| Crystal | Symmetry | Case | Theory | Remark | Result | lab value |
|---|---|---|---|---|---|---|
| HfTi2N3 | P-3m1 | - | r²SCAN | - | D(E) averaged from about 0.4 eV below to about 0.4 eV above EF 0.379 states/eV per atom | - |
| hexagonal diamond Si | P63/mmc | - | GGA-PBE | - | lowest optical phonon frequency at Γ (imaginary shown as negative) 102.5 1/cm | - |
| ScBi2FeO6 | R3 | biaxially strained by +2% in the (0001) plane | r²SCAN | not the ground state | computed bandgap energy 1.96 eV | - |
| ZrTiS2Se2 | - | sheet, +2% uniaxial strain along a shortest lattice vector, other dimensions held | GFN1-xTB (tight binding) | - | elastic strain energy 2.282 meV per atom; in-plane uniaxial stress (+ tensile, − compressive) 0.926 N/m | - |
| HfNbO4 | Cmmm | - | r²SCAN | - | D(E) averaged from about 0.2 eV below to about 0.2 eV above EF 0.433 states/eV per atom; energy relative to the R-3m phase -82.77 meV per atom | - |
| Ag6CoO4 | P63mc | - | PBE+U | - | magnetization M 0.28 μ_B/atom | - |
| HgCdSTe | P3m1 | - | PBE+D3(BJ) | doubtful: it includes the strain energy of another functional's geometry | enthalpy of formation -0.30 eV atom⁻¹ | - |
| Ga3V3N8 | P-6 | -1.6% uniaxial strain parallel to [11-20] | revPBE | doubtful: the gap is so narrow that the bands may be crossed or inverted | computed minimum direct energy gap 0.590 eV | - |
| Ba2SrIrO6 | Fm-3m | - | GGA-PBEsol | not the ground state | enthalpy of formation -2.12 eV atom⁻¹ | - |
| MoAsI | P-6m2 | - | PET-OMat-S (machine-learned potential) | doubtful: it includes the strain energy of another functional's geometry | enthalpy of formation 0.26 eV atom⁻¹ | - |
| InGa5P6 | Cm | ε_biax = +3% in the (001) plane, all other strains zero | PET-OMat-S+D3(BJ) (machine-learned potential) | - | elastic strain energy 20.00 meV per atom; mean in-plane stress (negative in compression) 4.736 GPa | - |
| 15R-SiC | R3m | - | GGA-PBE | - | computed minimum direct energy gap 3.247 eV | SiC (3C, F-43m): smallest direct gap = 6.0 eV (298 K) |
| CuZn2Te3 | P3m1 | under 2 GPa pressure | GGA-PBEsol | - | D(E) averaged from about 0.2 eV below to about 0.2 eV above EF 0.371 states/eV per atom | - |
| ordered Pd2Ge0.5Si0.5 | P-6m2 | - | CHGNet 0.3.0 (machine-learned potential) | - | cell volume per atom 15.0 A^3/atom | - |
| AgCuS (silver copper sulfide) | P4/nmm | biaxially strained by +2.4% in the (100) plane | GGA-PBEsol | - | computed bandgap energy 0.00 eV | unstrained AgCuS (room-temperature orthorhombic (beta), Cmc21): band gap = 1.25 eV (powder, 300 K, diffuse reflectance) |
| rock-salt GeS | Fm-3m | - | DFT-LDA | - | cell volume per atom 18.5 A^3/atom | GeS (Pnma): volume = 20.48 Å³/atom (diffraction) |
| VWCO | P3m1 | - | PET-OMAD-S (machine-learned potential) | - | lowest optical phonon frequency at Γ (imaginary shown as negative) 66.35 1/cm | - |
| Pb4C3Ge | Amm2 | - | PET-MAD-S 1.6 (machine-learned potential) | without LO-TO splitting | highest phonon wavenumber at q = 0 (without LO–TO splitting) 462 1/cm | - |
| CdI2-type magnesium chloride | - | biaxially strained by +1.5% in the (0001) plane | r²SCAN+D3(BJ) | - | lowest optical phonon frequency at Γ (imaginary shown as negative) 161.5 1/cm | - |
| NbP | P-6m2 | on the lattice of MoP | GGA-PBEsol | - | D(E) averaged from about 0.2 eV below to about 0.2 eV above EF 0.287 states/eV per atom; Fermi velocity averaged over the Fermi surface 3.733 10⁵ m/s; Hill-averaged shear modulus GH 133.4 GPa; VRH Young's modulus 347.3 GPa; stiffness matrix element C11 354.8 GPa; stiffness matrix element C12 211.9 GPa | - |
| YAuOTe | P3m1 | - | LAK | doubtful: it includes the strain energy of another functional's geometry | enthalpy of formation -1.46 eV atom⁻¹ | - |
| Y2GeTiO6 | R32 | - | PBEsol+U | doubtful | me* 2.29 m_e | - |
| cubic perovskite magnesium metastannate | - | - | PET-OMAD-S (machine-learned potential) | - | cell volume per atom 12.7 A^3/atom | - |
| VRuSb | F-43m | at the lattice parameters of NbRuSb | HSE06+SOC | - | computed minimum direct energy gap 1.580 eV | - |
| VSbCl | P3m1 | - | PBE+D3(BJ) | not the ground state | theoretical density 5.623 g/cc; avg. NN distance rNN 2.510 Å; cell length a 3.199 Å; unit cell dimension c 6.937 Å; average distance from the V site to its 3 nearest neighbors 2.367 Å | - |
| ordered Sc0.5Ga0.5N | R-3m | - | r²SCAN0 | - | computed minimum direct energy gap 5.354 eV | - |
| AgAlSeS | I212121 | - | MACE-MPA-0 (machine-learned potential) | - | Hill-averaged shear modulus GH 16.02 GPa; VRH Young's modulus 43.63 GPa; Hill-averaged Poisson ratio 0.362; polycrystalline longitudinal elastic wave velocity vl 4.130 km s⁻¹; polycrystalline shear wave velocity 1.921 km s⁻¹; Debye temperature from elastic wave velocities 224.8 K | - |
| CaF2 (calcium fluoride) | Fm-3m | - | PBE+D3(BJ) | doubtful: it includes the strain energy of another functional's geometry | energy relative to the Pnma phase -38.54 meV per atom | - |
| Sn2GeTe3 | P-3m1 | - | GGA-PBE | - | cell volume per atom 30.7 A^3/atom | - |
| ReSeTe | - | sheet | r²SCAN | doubtful | WF 4.34 eV | - |
| Na3AlP2 | C2/c | biaxially strained by -4.5% in the (001) plane | GGA-PBEsol | doubtful: it relaxed to a cell whose proportions differ from the given one's by over 8% | me* 0.50 m_e | - |
| In3AlGa2Se6 | - | sheet, +2.4% biaxial strain in its plane | GLLB-SC | - | me* 0.20 m_e | - |